DFT results

We ran r2SCAN meta-GGA on Al5C3N(10-10) (P63mc, #186) (top layer Al3CN, then Al4C4, from the bulk band edges) and found that its ionization potential (IP) is 4.18 eV.
We ran r2SCAN+rVV10 on SrZnSb2 (Pnma) and found that its atomic volume is 27.6 Å^3/atom. Measurements on it find a volume of 28.08 Å³/atom (diffraction).
When La2Mg4PtAg(001) (Amm2, #38) (top layer La, then 2 Mg and Pt and, on the other side, top layer La, then 2 Mg and Ag) is calculated with r2SCAN meta-GGA, the average surface energy is 0.93 J/m^2 and the azimuthally averaged mean surface stress (tensile > 0) is 1.0 N/m.
When 6H-ZnS(21-30) (top layer ZnS, then ZnS) is calculated with r2SCAN meta-GGA, the surface energy per unit area is 0.68 J/m^2.
We ran r2SCAN with HSE06 band edges on N at the O position in AgBi3O2(PO4)2 (P1, #1) (site 1a at 0.21 0.51 0.73, in equilibrium with the phases into which the crystal would decompose) (remark: further charges may be stable) and found that its defect formation energy E^f for a mid-gap Fermi level is 4.04 eV.
When Nb on Zr's site in Sc3In3ZrSe8 (R-3m) (in the growth that favours it most) is calculated with r2SCAN+rVV10 with HSE06 band edges (remark: further charges may be stable), the defect formation energy E^f for a mid-gap Fermi level is 0.89 eV.
When O at the As position in GeSi2As3 (C2/m, #12) (site 4i at 0.33 0 0.33, in the growth that favours it most) is calculated with r2SCAN+rVV10 with HSE06 band edges, the ΔE_f(q = +1) with the Fermi energy at the VBM is 2.68 eV and the ΔE_f(q = -1) with the Fermi energy at the VBM is 3.13 eV.
When Bi3SbSe3(001) (P21/m, #11) (top layer SbSe, then 2 Bi) is calculated with r2SCAN+rVV10, the filled surface-state position with respect to the VB maximum is 0.20 eV and the mean of the two principal surface stresses (tension positive) is 0.1 N/m.
We ran HSE06 hybrid DFT on the complex formed by Cl at the O position and Si at the Zn position in ZnO (remark: shallow levels aren't counted) and found that its only thermodynamically stable charge state is 3 e.
When Sb on Zr's site in ZrO2 (Pca21) is calculated with HSE06 hybrid DFT, the (+1/-1) thermodynamic transition level above the valence band edge is 3.23 eV and the (+1/-1) thermodynamic transition level below the conduction band edge is 2.27 eV.
When an isolated As impurity in PtGe2 (Pnnm, #58) is calculated with r2SCAN meta-GGA (remark: it replaces Ge; with a chemical potential of 0.0 eV for the replaced atom), the ΔH_sol (elemental solute reference) is -0.22 eV.
We ran r2SCAN+rVV10 with HSE06 band edges on Ta at the Mo position in 2H-MoSe2 (in the growth that favours it most) and found that its ΔE_f(q = 0) with the Fermi energy at the VBM is 0.29 eV and its ΔE_f(q = -1) with the Fermi energy at the VBM is 0.38 eV.
When cubic HgF2(111) (top layer F, then Hg) is calculated with r2SCAN meta-GGA, the surface energy per unit area is 0.34 J/m^2.
We ran r2SCAN with HSE06 band edges on Mg on Na's site in CsNa8B21O36 (I-4) (site 8g at 0.1 0.39 0.95, in the growth that favours it most) (remark: further charges may be stable) and found that its defect formation energy E^f for a mid-gap Fermi level is 0.20 eV.
When Sb at the Te position in In6TeO12 (R-3, #148) is calculated with r2SCAN with HSE06 band edges, the unpaired electron number in the q = +1 state is 0.00, the unpaired electron number in the q = 0 state is 1 and the unpaired electron number in the q = -1 state is 0.00.
When C at the As position in IrSbAs (P21/c, #14) (in the growth that favours it most) is calculated with r2SCAN with HSE06 band edges (remark: further charges may be stable), the defect formation energy E^f for a mid-gap Fermi level is 3.24 eV.
When a neutral S vacancy in chalcopyrite AgAlS2 (I-42d) (S-rich) is calculated with r2SCAN meta-GGA, the ΔE_f is 3.13 eV.
When C11H10Cl2CuIN2S2(010) (P-1, #2) (top layer HCl, then H) is calculated with r2SCAN+rVV10, the mean of the two principal surface stresses (tension positive) is -0.1 N/m.
When the (100) surface of cobaltite (CoAsS) (top layer AsS, then 2 Co, from the bulk band edges) is calculated with r2SCAN meta-GGA, the E_vac − E_CBM is 4.54 eV.
We ran r2SCAN+rVV10 with HSE06 band edges on a Te-on-Cd antisite in MgCd7Te8 (F-43m, #216) (site 4b at 0.5 0.5 0.5) and found that its (+2/+1) thermodynamic transition level above the valence band edge is 0.19 eV, its (+2/+1) thermodynamic transition level below the conduction band edge is 1.57 eV, its (+1/0) thermodynamic transition level above the valence band edge is 0.60 eV, its donor ionization energy (+1/0) is 1.15 eV, its acceptor ionization energy (0/-1) is 1.39 eV and its (0/-1) thermodynamic transition level below the conduction band edge is 0.37 eV.
We ran r2SCAN meta-GGA on dilute O at the N position in HfTiN2 (P4/mmm, #123) and found that its ΔH_sol at saturation is 0.66 eV and its volume difference relative to the pure host is 1.3 Å³ per solute atom.
When a neutral vacancy on the Fr sublattice in Fr2BeH4 (Pnma, #62) (site 4c at 0.01 0.25 0.18, Fr-rich) is calculated with r2SCAN meta-GGA, the ΔE_f is 3.23 eV.
We ran r2SCAN meta-GGA on a random substitutional alloy of Nb3In0.5Bi0.5 (Pm-3n, #223) and found that its formation enthalpy is -0.04 eV atom⁻¹.
We ran r2SCAN meta-GGA on a neutral vacancy on the F sublattice in Y(SeO3)F (P21/m, #11) (F-rich) and found that its unrelaxed E_form is 6.84 eV and its change in total magnetization is 1 Bohr magnetons.